Calculated properties

[GGA-PBEsol] hexagonal Zn3InPAs2 (space group P-6m2): calculated energy gap = 0.00 eV
[r²SCAN+rVV10] trigonal In2Ga2Se3Te (space group P3m1): calculated energy gap = 0.43 eV
[revTPSS] tetragonal Pb2HfTiO6 (space group P4mm): calculated energy gap = 1.78 eV
[GGA-PBE] tetragonal FeNi3CuAl3 (space group P4mm): calculated energy gap = 0.00 eV
[GW (G0W0@PBEsol)] zinc blende GaN: calculated energy gap = 2.92 eV; vs measured: band gap 3.3 eV (cubic)
[revPBE] spinel CoGa2O4, [110] axis strained uniaxially by +1%: calculated energy gap = 0.74 eV; vs measured: unstrained CoGa2O4 (spinel, Fd-3m): band gap 3.55 eV
[DFT-LDA] 2H-WSe2, +1% equibiaxial strain in (0001): calculated energy gap = 0.83 eV; vs measured: unstrained WSe2 (2H, P63/mmc): band gap 1.2 eV
[HSE] trigonal MgPb2Zn3Se6 (space group P31m): calculated energy gap = 1.17 eV
[GGA-PBE] rhombohedral ordered Mg0.5Zn0.5O (space group R-3m), ordering with R-3m symmetry, 12% of pairs unlike: calculated energy gap = 1.52 eV; vs measured: Mg0.5Zn0.5O (alloy): band gap 4.5 eV (film, metastable solid solution)
[HSE06@PBE] tetragonal WO3 (space group P-421m): calculated energy gap = 2.77 eV; vs measured: WO3 (phase not stated): band gap 2.7 eV (indirect, approximate)
[GGA-PBE] tetragonal BiNiO3 (space group P4mm): calculated energy gap = 0.00 eV; vs measured: BiNiO3 (triclinic distorted perovskite, P-1): band gap 1.1 eV (powder, soft X-ray emission and absorption)
[HSE] ZrTe5, sheet, +2.25% biaxial strain in its plane (remark: doubtful: the step to a band edge, which was taken from another method's bands, may not hold here): calculated energy gap = 0.00 eV
[r²SCAN+D3(BJ)] orthorhombic ordered Sn0.5Si0.5O2 (space group Cmmm), -1.6% equibiaxial strain in (100): calculated energy gap = 2.77 eV
[HSE06@PBE] RbAu (space group Pm-3m), +2.25% biaxial strain in the (001) plane, other dimensions held: calculated energy gap = 0.58 eV
[r²SCAN] monoclinic SnSi2GeO8 (space group C2): calculated energy gap = 4.11 eV
[PBEsol+D3(BJ)] orthorhombic SnGe2SiO8 (space group Imm2): calculated energy gap = 1.62 eV